formula; symmetry; system; method; result; observed
Rb6O2ClBr; Cmmm, no. 65; -; MACE-MPA-0 (machine-learned potential); formation energy -1.39 eV per atom; -
NbCoGe; Pnma; +1.5% uniaxial strain along [001]; r2SCAN; "density of states within about 0.4 eV of the Fermi level 0.546 states/eV per atom; energy relative to the unstrained cell 2.374 meV/atom; uniaxial stress, positive in tension 3.662 GPa"; -
NiAg8 intermetallic; I4/mmm, no. 139; -; MACE-MPA-0 (machine-learned potential); lowest optical phonon at the zone centre (negative if imaginary) 75.24 cm⁻¹; -
2H-VS2; P63/mmc; -; rev-vdW-DF2; "density of states within about 0.2 eV of the Fermi level 0.561 states/eV per atom; spin polarisation near the Fermi level -34.79 %; largest spin moment on one atom 0.702 μB"; -
ScTlF6 (scandium thallium fluoride); R-3, no. 148; using the InTlF6 cell parameters; ωB97X; calculated band gap 11.33 eV; -
Ta2NbIr3Ga3 intermetallic; Amm2, no. 38; Amm2 configuration, 0% heteroatomic pairs; LDA; density of states within about 0.4 eV of the Fermi level 0.385 states/eV per atom; -
PbSrCu2Lu2S6; Amm2, no. 38; uniaxial strain ∥ [100]: +1.5%; PBEsol; "hole mass (harmonic mean over directions) 1.193 m_e; energy relative to the unstrained cell 1.488 meV/atom; uniaxial stress, positive in tension 1.550 GPa"; -
BaSrHg2Sb2 (barium strontium mercury antimonide); P-3m1, no. 164; -; r2SCAN; density of states within about 0.2 eV of the Fermi level 0.314 states/eV per atom; -
TbPdAl5 intermetallic; P4/mmm, no. 123; -; HSE06; "elastic constant C13 49.31 GPa; elastic constant C33 209.5 GPa; elastic constant C44 60.08 GPa; largest spin moment on one atom 6.089 μB; Poisson's ratio (Hill average) 0.213; longitudinal speed of sound in a polycrystal 5.953 km/s"; -
KAuCl4 (potassium gold chloride); P2_1/c, no. 14; -; PBEsol; "lattice constant a 8.768 Å; lattice constant b 6.330 Å; lattice constant c 12.09 Å; density 3.761 g/cm³; mean distance to the nearest neighbour 2.438 Å; β of the conventional cell 96.00 °"; a = 8.619, b = 6.35, c = 12.169 Å (178 K, X-ray diffraction, on the paper's own axes), density = 3.75 g/cm³ (monoclinic)
Pb7S5Se2; C2/m; -1.5% biaxial strain in the (001) plane; HSE06; calculated band gap 0.56 eV; -
Ba2BiVN4 (barium bismuth vanadium nitride); P4mm, no. 99; P = 4 GPa; r2SCAN; change in volume -4.135 %; -
SnW2Te4Se2; P3m1, no. 156; -; r²SCAN+rVV10; volume 26.5 Å³ per atom; -
NaSn2As2; R-3m; -; r2SCAN; volume 25.9 Å³ per atom; volume = 25.55 Å³/atom (diffraction)
Ta3CrAl2C2 (tantalum chromium aluminum carbide); P3m1, no. 156; +2% equibiaxial strain in (0001); PBEsol; "density of states within about 0.2 eV of the Fermi level 0.442 states/eV per atom; energy relative to the unstrained cell 11.78 meV/atom; mean in-plane stress, positive in tension 6.553 GPa"; -
C3H9ISn; P2_1/m, no. 11; -; PET-OMAD-S+D3(BJ) (machine-learned potential); volume 12.2 Å³ per atom; -